MgV8O20 (space group Pm) by r²SCAN+U+rVV10 => volume 12.2 Å³ per atom
Au2Ge (space group Pbcn) by r2SCAN => volume 18.9 Å³ per atom
Ba2AgGa (space group R3m) by r²SCAN+rVV10 => volume 39.8 Å³ per atom
V0.875Ge0.125O2 (space group Pmma), random alloy by r²SCAN+U (remark: The cell didn't keep the structure that is given, since the atoms of one kind of site moved 0.10 Å together, so its values are those of a distorted form) => volume 9.8 Å³ per atom
Cd0.743Mg0.257Se (space group F-43m), random solid solution by r²SCAN+rVV10 => volume 27.8 Å³ per atom
Ti5Te (space group Cmmm) by r2SCAN => volume 17.8 Å³ per atom
Pt0.743Po0.257S2 (space group P-3m1), random solid solution by r²SCAN+rVV10 => volume 21.0 Å³ per atom
Nb4GaC2P (space group P-6m2) by r2SCAN => volume 14.1 Å³ per atom
Nb0.25V0.75As2 (space group C2/m), random solid solution by r2SCAN => volume 16.6 Å³ per atom
Ag2F5 (space group P-1) by r2SCAN => volume 13.9 Å³ per atom; vs experiment: volume 13.96 Å³/atom (diffraction)
La2Bi0.467Te0.533O2 (space group I4/mmm), random solid solution by r2SCAN => volume 23.3 Å³ per atom
CuAl0.375Ga0.625Te2 (space group I-42d), random solid solution by r²SCAN+rVV10 => volume 26.9 Å³ per atom
strontianite (SrCO3) (space group Pnma) by r2SCAN => volume 12.9 Å³ per atom; vs experiment: volume 12.76 Å³/atom (diffraction)
NbPtBe (space group Pnma) by r2SCAN => volume 13.6 Å³ per atom
CuGa3P2Se2 (space group P-4m2) by r2SCAN => volume 21.0 Å³ per atom
ZrTeSe (space group C2/m) by r²SCAN+rVV10 => volume 28.6 Å³ per atom